Ca2LaRuO6 [P-1] | r²SCAN (remark: not the ground state) | volume 13.9 Å³ per atom
CaGaAlSe4 [Cmcm] | PET-OMat-S (machine-learned potential) | Debye temperature (elastic) 224.2 K
Cd3Hg2STe4 [R3m] | PBEsol | bulk modulus B0 44 GPa
Ta2Ti2MoP5 [P-6m2] | PBEsol | transverse acoustic velocity vT in polycrystalline form 3.746 km s⁻¹ | Debye temperature (elastic) 501.6 K
Mg4TiAg [P4/mmm] | r2SCAN+rVV10 | volume 19.4 Å³ per atom
NbPdSi [Pnma] | PET-OMAD-S (machine-learned potential) | bulk modulus B0 192 GPa
magnesium silicide [Fm-3m], +2% biaxial strain in the (111) plane, other dimensions held | SevenNet-0 (machine-learned potential) | E(ε) − E(0) 6.087 meV/atom | average in-plane normal stress (+ tensile, − compressive) 2.218 GPa
SrZrN2 [R-3m] | vdW-DF2 | volume 15.5 Å³ per atom
Sr4BiMoH4 [Cmmm] | HSE06 | calculated band-gap energy 0.00 eV
AgAlSe2 [P3m1] | WC | calculated band-gap energy 0.79 eV; vs lab value: AgAlSe2 (chalcopyrite, I-42d): band gap = 2.55 eV
NbNO [C2/m] | BLYP | volume 14.3 Å³ per atom; vs lab value: NbNO (P21/c): volume = 10.65 Å³/atom (diffraction)
BaCaMg [I4mm] | PBEsol | direction-averaged ρλ 20.49 10⁻¹⁶ Ω m² | basal-plane ρλ 19.61 10⁻¹⁶ Ω m² | out-of-plane (c-axis) ρλ product 22.51 10⁻¹⁶ Ω m² | Poisson's ratio (Hill) 0.250 | longitudinal acoustic velocity (polycrystalline average) 3.312 km s⁻¹ | transverse acoustic velocity vT in polycrystalline form 1.912 km s⁻¹
Ag4PbSiS6 [Cm] | PBEsol | calculated band-gap energy 0.00 eV
BaAg2GaSn [Imm2] | HSEsol | DOS near EF (about ±0.2 eV) 0.350 states/eV per atom
Rh2Co3Ni [C2/m], -1% uniaxial strain along [001] | TM | magnetization M 1.24 μB per atom
KNaAsH [P3m1] | r2SCAN+D3(BJ)-ATM | mean electronic dielectric constant ε∞ 4.626 | zero-frequency electronic refractive index (directional average) 2.151